DFT results

r2SCAN meta-GGA run on Co2FeGa (space group Fm-3m) finished: largest local moment = 2.95 μ_B, μ0M = 1.32 T, magnitude of the spin polarisation P at the Fermi energy = 6 % [experiment: saturation moment per atom = 1.292 μB]
r2SCAN+rVV10 run on ZrSb (space group Cmcm) (remark: the magnetic order is undecided) finished: largest local moment = 0.06 μ_B, μ0M = 0.02 T, magnitude of the spin polarisation P at the Fermi energy = 23 %, magnetic energy difference ΔE = E_other − EFM (lowest-energy other order) = 0.0 meV per magnetic atom
r2SCAN+rVV10 run on orthorhombic Ba7In2SbN2 (space group No. 65) finished: largest local moment = 0.10 μ_B, μ0M = 0.03 T, magnitude of the spin polarisation P at the Fermi energy = 74 %
r2SCAN meta-GGA run on tetragonal Mn3CuAg (space group No. 129) finished: largest local moment = 3.89 μ_B, μ0M = 0.00 T, magnitude of the spin polarisation P at the Fermi energy = 0.0 %